Simulation summary

formula & symmetry & system & functional & remark & V/N [A^3/atom] & lab value \\
\hline
3C-SiC & F-43m & +0.5% biaxial strain in the (111) plane & GFN1-xTB (tight binding) & - & 11.4 & unstrained SiC (F-43m): volume 10.35 Å³/atom (diffraction) \\
ZrSi3C2Ge2 & R3m & at 10 GPa & DFT (PBEsol) & - & 13.8 & - \\
natrite (disodium carbonate) & - & - & DFT (PBEsol) & - & 11.4 & volume 11.52 Å³/atom (diffraction) \\
CrMnB4 & Pmmm & - & DFT (PBEsol) & not the ground state & 7.4 & - \\
orthorhombic TaNb5N6 & Imm2, #44 & uniaxial strain ∥ [001]: -2% & DFT (PBEsol) & - & 10.5 & - \\
hexagonal HfZrN2 & P-6m2, #187 & - & PET-MAD-S 1.6 (machine-learned potential) & - & 11.8 & - \\
cubic GeSiO3 & Pm-3m, #221 & - & MACE-MPA-0 (machine-learned potential) & - & 9.5 & - \\
TaCu & Pm-3m & - & DFT (PBE) & - & 15.2 & - \\
trigonal Mo4SSeTe6 & P3m1, #156 & uniaxial strain ∥ [11-20]: +2.25% & rev-vdW-DF2 & - & 24.0 & - \\
L10 PtZn & P4/mmm & - & DFT-LDA & - & 13.6 & volume 14.40 Å³/atom (diffraction) \\
trigonal ScAl3O6 & P-3m1, #164 & under 8 GPa pressure & PET-MAD-S 1.6 (machine-learned potential) & - & 9.4 & - \\
tetragonal Co2ZrSi2 & I4/mmm, #139 & - & r2SCAN meta-GGA & - & 13.3 & - \\
In2PAs & P-4m2 & +1.5% uniaxial strain along [001] & DFT-LDA & - & 26.6 & - \\
tetragonal CsLiAu2 & P4/mmm, #123 & under 2 GPa pressure & DFT (PBEsol) & - & 22.2 & - \\
rhombohedral Sc2InAl2N5 & R3m, #160 & R3m ordering, 12% unlike pairs & PET-OMat-S (machine-learned potential) & - & 10.6 & - \\
monoclinic SbSeS & C2/m, #12 & - & optB88-vdW & - & 25.8 & - \\